compound & symmetry & case & theory & mean atomic volume [Å³/atom] & measured \\
\hline
PtSi$_4$ & Ccce, #68 & pressurized to 2.5 GPa & LDA & 15 & - \\
PbSe (lead selenide) & I$\bar{4}$3m, #217 & - & PBEsol & 54 & PbSe (Fm-3m): volume 28.71 Å³/atom (diffraction) \\
Ir$_5$Au & Cmmm, #65 & +1% (100) biaxial strain & CHGNet 0.3.0 (machine-learned potential) & 15 & - \\
SbIn$_3$S$_4$Te$_2$ & Cm, #8 & -1.6% uniaxial strain parallel to [001] & HSE06 & 33 & - \\
Na$_2$In$_2$S$_3$Te & C2, #5 & - & HSE06 & 29 & - \\
Fe$_3$CoMn$_2$ & C2/m, #12 & +0.8% (001) biaxial strain & MEAM (force field) & 12 & - \\
Sc$_3$RhGaAl$_2$SnGe & Ima2, #46 & - & r2SCAN & 18 & - \\
Pb$_2$Zn$_2$SSe$_3$ & P3m1, #156 & - & PBEsol & 28 & - \\
ZrHf$_2$Al$_4$ & I4/mmm, #139 & - & SG4 & 19 & - \\
tetradymite-type Bi$_2$Se$_2$Te & - & +3.6% uniaxial strain parallel to [0001] & PET-MAD-S 1.6+D3(BJ) (machine-learned potential) & 31 & unstrained Bi2Se2Te (R-3m): volume 29.43 Å³/atom (diffraction) \\
SiAs (silicon arsenide) & R3m, #160 & - & r2SCAN+D3(BJ)+SOC & 23 & - \\
Sc2MnVO6 & R3 & - & PBEsol & 11 & - \\
Y$_4$FeRuCo$_2$ & Pm, #6 & +1.5% (010) biaxial strain & MACE-MPA-0 (machine-learned potential) & 22 & - \\
Ba$_2$SrV$_2$O$_8$ & R$\bar{3}$m, #166 & - & PET-OMat-S+D3(BJ) (machine-learned potential) & 16 & - \\
LiAgAl$_2$Sn$_2$Se$_8$ & Imm2, #44 & +1.5% uniaxial strain parallel to [001] & PET-OMat-S (machine-learned potential) & 24 & - \\
Nb$_2$Ni & Fmmm, #69 & - & r2SCAN & 15 & - \\
Rb$_4$ZrTiSb$_4$ & I222, #23 & - & HSE06 & 43 & - \\
C$_5$H$_8$Te$_3$ & C2/c, #15 & - & rVV10 & 15 & - \\
Al$_3$P$_2$As & P3m1, #156 & - & PBEsol & 21 & - \\
Sn$_2$CuIn$_2$ & C2/m, #12 & - & r2SCAN & 24 & - \\
wolframite indium tantalate & P2/c, #13 & +1% (010) biaxial strain & CHGNet 0.3.0+D3(BJ) (machine-learned potential) & 12 & unstrained InTaO4 (P2/c): volume 11.98 Å³/atom (diffraction) \\
CaYCo$_2$Si & Imm2, #44 & - & vdW-DF-cx & 17 & - \\
C$_2$H$_4$N$_2$S$_2$ & P2$_1$/c, #14 & pressurized to 1 GPa & rVV10 & 11 & - \\
TiAl3-type VPt$_3$ & - & -2.4% (001) biaxial strain & PBEsol & 14 & unstrained VPt3 (I4/mmm): volume 14.58 Å³/atom (diffraction) \\